Simulation summary

GGA-PBE run on Ag6SiMoO8 (R3), (10-10) plane strained biaxially by +0.75% finished: volume per atom = 15.9 Å³ per atom
optB88-vdW run on PdCd2 (I4/mmm) finished: volume per atom = 18.7 Å³ per atom
r²SCAN run on D019 V3Sn (P63/mmc) finished: volume per atom = 15.4 Å³ per atom; vs lab value: volume = 15.99 Å³/atom (diffraction)
rev-vdW-DF2 run on MoTaS4 (P-6m2), (0001) plane strained biaxially by +0.75% finished: volume per atom = 18.9 Å³ per atom
vdW-DF-C09 run on SrGaSn (P63/mmc) finished: volume per atom = 27.8 Å³ per atom; vs lab value: volume = 27.91 Å³/atom (diffraction)
PET-OMat-S (machine-learned potential) run on Zn3SO2 (Cmc2_1), (001) plane strained biaxially by +0.5% finished: volume per atom = 14.7 Å³ per atom
GGA-PBE run on CoPtB2 (Amm2) finished: volume per atom = 9.4 Å³ per atom
GGA-PBEsol run on La5Sb3 (P6_3/mcm) finished: volume per atom = 31.6 Å³ per atom
GGA-PBEsol run on IrPtMnCo2Al5 (Pm) finished: volume per atom = 12.4 Å³ per atom
PET-OMat-S (machine-learned potential) run on Ga2InN3 (P3m1) finished: volume per atom = 13.2 Å³ per atom
PBEsol+U run on CoF2 (P4_2/mnm), (001) plane strained biaxially by -2.4% finished: volume per atom = 11.3 Å³ per atom; vs lab value: unstrained CoF2 (P42/mnm): volume = 11.69 Å³/atom (diffraction)
GGA-PBEsol run on Cd2SeTe (P3m1), -0.8% biaxial strain in the (0001) plane finished: volume per atom = 30.6 Å³ per atom